Relaxed structures from a DFT study of Pb on Nb's site in LiNbO3 (R3c)

They can include metastable forms and reference structures, such as a clean host or a free molecule. Learned potentials proposed many of the starting structures, and made any amorphous part.

A periodic cell (Li16Nb15O48Pb, charge +2, atomic moments summing to 0.9 μB), relaxed in r2SCAN with forces of up to 0.49 eV/Å left:
80
Lattice="-5.1376 -8.8986 0 -10.2753 0 0 -5.1376 -2.9662 -9.2559" pbc="T T T"
Li -12.827 -7.416 -9.212
Li -7.861 -7.438 -9.248
Li -10.247 -3.023 -9.214
Nb -15.545 -6.279 -8.75
Nb -17.929 -10.376 -8.539
Nb -12.832 -10.354 -8.535
Nb -10.32 -5.925 -8.545
O -9.408 -10.395 -7.778
O -12.158 -8.811 -7.68
O -14.45 -7.351 -7.662
O -9.293 -7.254 -7.658
O -6.882 -6.171 -7.734
O -11.991 -6.095 -7.66
O -9.618 -4.369 -7.687
O -14.496 -10.557 -7.646
O -17.278 -8.847 -7.649
O -11.849 -2.833 -7.619
O -6.675 -2.841 -7.645
O -14.845 -4.668 -7.416
Li -7.745 -4.479 -7.126
Li -10.299 -8.73 -6.961
Li -15.409 -8.936 -6.857
Li -12.72 -4.437 -6.78
O -5.304 -4.852 -6.267
Nb -12.837 -7.42 -6.206
Nb -7.713 -7.424 -6.225
Nb -10.222 -2.974 -6.227
Pb -5.063 -2.601 -6.183
O -8.743 -8.774 -5.368
O -8.483 -3.204 -5.381
O -13.54 -3.103 -5.353
O -16.035 -10.346 -5.328
O -11.236 -10.051 -5.26
O -13.847 -8.755 -5.323
O -16.325 -7.635 -5.336
O -11.167 -7.512 -5.332
O -13.485 -5.875 -5.31
O -8.268 -5.806 -5.35
O -11.213 -4.312 -5.319
Li -10.306 -5.936 -4.677
Li -17.926 -10.352 -4.578
Li -7.82 -1.491 -4.562
Li -15.316 -6.108 -4.545
Nb -15.417 -8.905 -3.904
Nb -10.332 -8.9 -3.885
Nb -12.844 -4.413 -3.884
Nb -7.867 -4.431 -3.824
O -9.533 -7.283 -3.078
O -6.683 -5.749 -3.136
O -4.273 -4.594 -3.073
O -7.013 -2.909 -3.079
O -6.808 -9.1 -3.016
O -14.752 -7.348 -3.041
O -11.846 -5.817 -3.044
O -12.152 -2.895 -2.977
O -9.259 -1.369 -3.028
O -4.168 -1.334 -3.04
O -11.95 -9.004 -2.908
O -9.459 -4.544 -2.927
Li -10.316 -2.875 -2.357
Li -12.91 -7.368 -2.32
Li -7.63 -7.42 -2.332
Li -5.164 -2.946 -2.281
Nb -10.274 -6.104 -1.663
Nb -5.141 -5.899 -1.617
Nb -7.736 -1.466 -1.569
Nb -2.572 -1.483 -1.566
O -6.188 -7.251 -0.778
O -13.744 -6.13 -0.766
O -11.111 -4.519 -0.77
O -8.381 -8.828 -0.698
O -11.277 -7.374 -0.716
O -8.649 -6.084 -0.698
O -5.835 -4.376 -0.722
O -8.76 -2.844 -0.667
O -3.599 -2.829 -0.727
O -6.057 -1.672 -0.72
O -13.58 -8.894 -0.637
O -11.181 -1.68 -0.644
Li -5.21 -8.823 -0.074
